Benchmark for La5Ti4O15 (P-3c1)

### Volume
| source | value | notes |
|---|---|---|
| experiment | 12.33 Å³/atom | 293 K, diffraction |
| r²SCAN | 12.26 Å³/atom | calculated |